With DFT-r2SCAN, we obtain for CsCl-type TlCl a second-order elastic constant C33 of 47.2 GPa, a second-order elastic constant C44 of 9.5 GPa and a second-order elastic constant C66 of 9.5 GPa. Experiment gives it a C44 of 7.84 GPa (cubic, single crystal, 298 K).

With r2SCAN+D4, we obtain for perovskite YTiO3 [Pnma] a second-order elastic constant C33 of 300 GPa, a second-order elastic constant C44 of 76.6 GPa and a second-order elastic constant C66 of 102 GPa.

Calculations on alpha-Mg3Bi2 [P-3m1] with DFT-r2SCAN yield a second-order elastic constant C33 of 77.6 GPa, a second-order elastic constant C44 of 14.3 GPa and a second-order elastic constant C66 of 17.8 GPa.

Calculations on Mn₃Al₂Si₃O₁₂ garnet with optB86b-vdW yield a second-order elastic constant C33 of 286 GPa, a second-order elastic constant C44 of 81.8 GPa and a second-order elastic constant C66 of 81.8 GPa. In experiments on it, the C44 is 95.2 GPa (spessartite, garnet, single crystal, 298 K, 95 mol% spessartite).

Calculations on halite (NaCl) with vdW-DF2 yield a second-order elastic constant C33 of 55.3 GPa, a second-order elastic constant C44 of 13.2 GPa and a second-order elastic constant C66 of 13.2 GPa. Experiment gives NaCl (Fm-3m) a C44 of 12.7 GPa (NaCl structure, 298 K, adiabatic) and a C66 of 12.8 GPa (single crystal).

With r2SCANh, we obtain for tetragonal MgF₂ a second-order elastic constant C33 of 212 GPa, a second-order elastic constant C44 of 57.5 GPa and a second-order elastic constant C66 of 104 GPa. When it is measured, the C33 is 204.9 GPa (single crystal, 300 K), the C44 is 56.5 GPa (single crystal) and the C66 is 97.8 GPa (single crystal, 298 K, ultrasonic pulse).

With optB86b-vdW, we obtain for hcp Lu a second-order elastic constant C33 of 102 GPa, a second-order elastic constant C44 of 33.0 GPa and a second-order elastic constant C66 of 34.1 GPa. Experimentally, it has a C33 of 81.83 GPa (hcp, single crystal, 198 K), a C44 of 26.79 GPa (single crystal, ultrasonic) and a C66 of 29.12 GPa (hcp, single crystal, 77.2 K).

Calculations on cubic AlP with AM05 yield a second-order elastic constant C33 of 127 GPa, a second-order elastic constant C44 of 60.3 GPa and a second-order elastic constant C66 of 60.3 GPa.